Relaxed structures from a DFT study of Si (Fd-3m) with Se on 1.56% of the Si sites (7.7×10²⁰ cm⁻³); periodic array of neutral dopants, at the undoped r2SCAN lattice

They can include metastable forms, forms that only their symmetry keeps from distorting, and reference structures, such as a clean host or a free molecule. Many lattices were held, and may come from another functional.

A doped cell (1 Se and 63 Si atoms), relaxed in r2SCAN on the undoped crystal's lattice:
64
Lattice="10.8887 0 0 0 10.8887 0 0 0 10.8887" pbc="T T T"
Si 0.665 0.664 0.696
Si 6.14 0.697 0.696
Si 3.419 3.418 0.696
Si 8.851 3.405 0.682
Si 0.679 6.121 0.682
Si 6.127 6.128 0.682
Si 3.386 8.832 0.696
Si 8.843 8.845 0.682
Si 4.766 2.044 2.049
Si 10.205 2.043 2.044
Si 2.041 4.767 2.044
Si 7.486 4.764 2.041
Si 4.765 7.483 2.044
Si 10.208 7.486 2.041
Si 2.04 10.206 2.049
Si 7.489 10.207 2.044
Si 3.403 0.681 3.403
Si 8.847 0.681 3.403
Si 0.679 3.405 3.399
Si 6.127 3.405 3.406
Si 3.403 6.125 3.403
Si 8.847 6.125 3.403
Si 0.679 8.845 3.406
Si 6.127 8.845 3.399
Si 2.04 2.044 4.757
Si 7.489 2.043 4.761
Si 4.765 4.767 4.761
Si 10.208 4.764 4.764
Si 2.041 7.483 4.761
Si 7.486 7.486 4.764
Si 4.766 10.206 4.757
Si 10.205 10.207 4.761
Si 0.665 0.697 6.11
Si 6.14 0.664 6.11
Si 3.386 3.418 6.11
Si 8.843 3.405 6.123
Si 0.679 6.128 6.123
Si 6.127 6.121 6.123
Si 3.419 8.832 6.11
Si 8.851 8.845 6.123
Si 4.868 2.146 7.382
Si 1.937 10.104 7.382
Si 10.201 2.044 7.484
Si 2.04 4.771 7.484
Si 7.489 4.767 7.485
Si 4.766 7.479 7.484
Si 10.205 7.483 7.485
Si 7.493 10.206 7.484
Se 3.403 0.681 8.847
Si 8.847 0.681 8.847
Si 0.665 3.418 8.831
Si 3.403 6.125 8.847
Si 8.847 6.125 8.847
Si 6.14 8.832 8.831
Si 6.14 3.418 8.863
Si 0.665 8.832 8.863
Si 7.493 2.044 10.21
Si 4.766 4.771 10.21
Si 10.205 4.767 10.209
Si 2.04 7.479 10.21
Si 7.489 7.483 10.209
Si 10.201 10.206 10.21
Si 1.937 2.146 10.312
Si 4.868 10.104 10.312
